Simulation summary

1T-TiSe2 (P-3m1), +0.75% biaxial strain in the (0001) plane | LDA | density of electronic states g(E) within roughly 0.2 eV on either side of the Fermi level 0.323 states/eV per atom | Fermi velocity averaged over the Fermi surface 4.087 10⁵ m/s | total energy per atom referenced to zero strain 0.959 meV/atom | mean in-plane normal stress in the tension-positive convention 1.076 GPa
NbSnTe4, 2D sheet | GGA-PBE | density of electronic states g(E) within roughly 0.2 eV on either side of the Fermi level 0.345 states/eV per atom
Pt6GeSi2 (P-6) | r²SCAN | density of electronic states g(E) within roughly 0.2 eV on either side of the Fermi level 0.191 states/eV per atom
SnTiS2Se2 (P3m1), lattice fixed to that of SnNbS2Se2 | optB88-vdW | density of electronic states g(E) within roughly 0.2 eV on either side of the Fermi level 0.425 states/eV per atom
B2 WMo (Pm-3m) | GGA-PBE | density of electronic states g(E) within roughly 0.2 eV on either side of the Fermi level 0.520 states/eV per atom | Fermi velocity averaged over the Fermi surface 6.244 10⁵ m/s
DyRhIn5 (P4/mmm) | GGA-PBEsol | density of electronic states g(E) within roughly 0.2 eV on either side of the Fermi level 1.037 states/eV per atom | spin polarization P close to the Fermi level -71.67 % | largest on-site spin moment 4.551 Bohr magnetons [observed: ordered moment 8.1 μB (for Dy)]
antifluorite diiridium phosphide | LDA | density of electronic states g(E) within roughly 0.2 eV on either side of the Fermi level 0.308 states/eV per atom | Fermi velocity averaged over the Fermi surface 9.683 10⁵ m/s
Co3Pt (Pm-3m) | LDA | density of electronic states g(E) within roughly 0.2 eV on either side of the Fermi level 1.279 states/eV per atom | Fermi velocity averaged over the Fermi surface 3.203 10⁵ m/s | spin polarization P close to the Fermi level -55.81 % | largest on-site spin moment 1.676 Bohr magnetons
TaAlF5 (Immm), +4.5% biaxial strain parallel to (001), zero out-of-plane strain | PBE+D3(BJ) | density of electronic states g(E) within roughly 0.2 eV on either side of the Fermi level 1.004 states/eV per atom | total energy per atom referenced to zero strain 20.81 meV/atom | mean in-plane normal stress in the tension-positive convention 4.769 GPa
BaTaO3 (Pm-3m), -3% biaxial strain parallel to (001), zero out-of-plane strain | GGA-PBE | density of electronic states g(E) within roughly 0.2 eV on either side of the Fermi level 0.214 states/eV per atom
VWGeSi3 (Amm2) | GGA-PBEsol | density of electronic states g(E) within roughly 0.2 eV on either side of the Fermi level 0.337 states/eV per atom
Au3Ag2In2Sn3 (Pm), external pressure of 6 GPa | MS2 | density of electronic states g(E) within roughly 0.2 eV on either side of the Fermi level 0.352 states/eV per atom
Ti2PN (P4/mmm), external pressure of 3 GPa | LDA | density of electronic states g(E) within roughly 0.2 eV on either side of the Fermi level 0.564 states/eV per atom | Fermi velocity averaged over the Fermi surface 5.213 10⁵ m/s
Pd3Bi2S2 (R-3m), [0001]–[1-100] shear strain: +1.2% | GGA-PBEsol | density of electronic states g(E) within roughly 0.2 eV on either side of the Fermi level 0.448 states/eV per atom | total energy per atom referenced to zero strain 0.310 meV/atom | shearing stress 0.411 GPa
Hf2Zr2CN2 (R3m) | GGA-PBEsol | density of electronic states g(E) within roughly 0.2 eV on either side of the Fermi level 0.410 states/eV per atom
Cu3Au (Pm-3m), on the lattice of Ag3Au | LDA | density of electronic states g(E) within roughly 0.2 eV on either side of the Fermi level 0.329 states/eV per atom
NaMg2As2 (R-3m) | r²SCAN+rVV10 | density of electronic states g(E) within roughly 0.2 eV on either side of the Fermi level 0.296 states/eV per atom
Mg7Li (P-6m2) | GGA-PBEsol | density of electronic states g(E) within roughly 0.2 eV on either side of the Fermi level 0.388 states/eV per atom
TiMo2 (Fmmm) | GGA-PBE | density of electronic states g(E) within roughly 0.2 eV on either side of the Fermi level 1.063 states/eV per atom | Fermi velocity averaged over the Fermi surface 4.490 10⁵ m/s
rhombohedral antimony (R-3m), +1% (0001) biaxial strain | LDA (remark: doubtful) | density of electronic states g(E) within roughly 0.2 eV on either side of the Fermi level 0.060 states/eV per atom
HfWMoC2 (R3m) | LDA | density of electronic states g(E) within roughly 0.2 eV on either side of the Fermi level 0.689 states/eV per atom
delta2-molybdenum mononitride, +1.5% (0001) biaxial strain | GGA-PBE | density of electronic states g(E) within roughly 0.2 eV on either side of the Fermi level 0.492 states/eV per atom | Fermi velocity averaged over the Fermi surface 6.677 10⁵ m/s | total energy per atom referenced to zero strain 8.628 meV/atom | mean in-plane normal stress in the tension-positive convention 9.222 GPa
Cr6RuIrN2 (P4/mmm) | GGA-PBE | density of electronic states g(E) within roughly 0.2 eV on either side of the Fermi level 1.282 states/eV per atom
AgCu3Ni2Sn2 (Pmm2), under uniaxial strain of +0.75% in the [100] direction | r²SCAN | density of electronic states g(E) within roughly 0.2 eV on either side of the Fermi level 0.418 states/eV per atom | total energy per atom referenced to zero strain 0.206 meV/atom | uniaxial stress (tension positive) 0.613 GPa